Simulation summary

TlAl [R-3m, rhombohedral] was studied in PBEsol, where its V/N equals 23 Å³ per atom. Within HSE03, an In2NP(11-20) slab [P3m1, trigonal] (3.9 Å film) is found to have a theoretical band gap of 2.2 eV. Within PBEsol, the (110) surface of SrHg [Pm-3m] (5.7 Å film) is found to have a theoretical band gap of 0.0 eV. Within PBEsol, Pb4Se3S [Pm-3m] is found to have a ρ of 8.204 g cm⁻³, an average nearest-neighbor distance of 3.028 angstrom, an a of 6.057 angstrom, a mean separation ⟨d⟩ between sulfur and its 6 closest neighbors of 3.028 angstrom and a mean separation ⟨d⟩ between selenium and its 6 closest neighbors of 3.028 angstrom. A sheet of In3Ga3Se4Te2 was studied in PBE0@PBE, where its theoretical band gap equals 2.9 eV. Within MACE-MPA-0 (machine-learned potential), a neutral In interstitial in Cd2In3GaO8 [R-3m] (28-atom cell, from the pure elements) is found to have a defect formation energy of 3.0 eV. Within PBE, the Cd_Ga defect (next to 3 As and 1 P) in Ga3AlPAs3 [Amm2, orthorhombic] (16.7% Cd) is found to have an a of 4.043 angstrom, a length of lattice vector b of 8.125 angstrom, a c of 11.46 angstrom, an avg. dopant–NN distance (4 neighbors) of 2.571 angstrom and a volume change per atom of 2.549 %. Within PET-OMat-S (machine-learned potential), Ga3P2N [Cmc2_1, orthorhombic] is found to have a formation enthalpy of -0.4 eV per atom. In the lab, MoS2 (2H monolayer, P63/mmc) shows an ionisation energy of 6.02 eV (monolayer, UPS). Within PBEsol, a sheet of 3R-MoS2 (4 layers) (remark: doubtful) is found to have an ionization energy of 5.1 eV. Within PET-MAD-S 1.6 (machine-learned potential), the Vac_P (q = 0) defect (site 1 of 2) in Nb2AsP [Cc, monoclinic] (32-atom cell, from the pure elements) is found to have a defect formation energy of 4.3 eV. The Fe_Ge defect in ZnGeN2 [P3m1, trigonal] (1 in 9) was studied in r²SCAN, where its ΔE_sub equals 0.3 eV. InGaSe2 [P-3m1] was studied in LDA, where its hole effective mass (harmonic mean over directions) equals 0.115 m_e, its polycrystalline shear modulus in the Voigt-Reuss-Hill approximation equals 16.15 GPa, its Young's modulus (Voigt–Reuss–Hill average) equals 41.07 GPa, its C11 equals 83.13 GPa and its C12 equals 25.21 GPa. a Ge2SeTe(010) slab [Cm, monoclinic] (12.1 Å film) was studied in WC (remark: doubtful: it includes the strain energy of another functional's geometry), where its surface energy per unit area equals 0.5 J m⁻². The (11-20) surface of CrNi3 [P-6m2] (4.9 Å film) was studied in PBEsol (remark: doubtful), where its surface energy per unit area equals 2.9 J m⁻². The (010) surface of VO2 [Pnma] (5.7 Å film) was studied in PBE+U, where its total magnetic moment per atom equals 0.3 μB/atom. Within PBEsol, a (110) film of MgZnO2 (about 8 Å thick ({100} on the underlying cubic axes)) is found to have an ionization energy of 4.6 eV. Within revPBE, a TiSi(100) slab [Cmmm, orthorhombic] (9.0 Å film) is found to have a vacuum work function of 3.8 eV. When Na3Sb (hexagonal, P63/mmc) is measured, the band gap is 1.1 eV (n-type photocathode). a Na3As-type Na3Sb(0001) slab (9.5 Å film) was studied in PBE+D3(BJ), where its theoretical band gap equals 0.6 eV. Within PBE+D3(BJ), a sheet of SbGaSe2Te [R3m, rhombohedral] (2 layers) (remark: doubtful) is found to have a vacuum work function of 4.1 eV. As measured, NaOH (Cmcm) has a density of 2.03 g/cm³. Within PBEsol, monoclinic NaOH [P21/m] is found to have an a of 3.407 angstrom, a length of lattice vector b of 3.371 angstrom, a c of 5.655 angstrom, a ρ of 2.139 g cm⁻³, an average nearest-neighbor distance of 1.419 angstrom and an interaxial angle β in the conventional cell of 107.0 deg. In the lab, Fe0.5Ni0.5 (alloy, Fm-3m) shows a saturation moment per atom of 1.69 μB (experimental value quoted from Swartzendruber et al.). L10 FeNi [P4/mmm, tetragonal] was studied in rev-vdW-DF2, where its total magnetic moment per atom equals 1.5 μB/atom. K4Na4O2ICl3 [Amm2, orthorhombic] was studied in r²SCAN (remark: doubtful), where its hole effective mass (harmonic mean over directions) equals 1.693 m_e. Within PBE, Al2Ni [P-3m1, trigonal] is found to have a near-Fermi-level density of states (DOS, window half-width ≈ 0.2 eV) of 0.397 states/eV per atom and a Fermi velocity averaged over the Fermi surface of 6.143 10⁵ m/s. Within PBEsol, a gamma-Ni(001) slab (10.4 Å film) is found to have a near-Fermi-level density of states (DOS, window half-width ≈ 0.2 eV) of 1.671 states/eV per atom, a spin polarisation near the Fermi level of -79.94 % and a largest single-site spin moment (m_max) of 0.717 Bohr magnetons.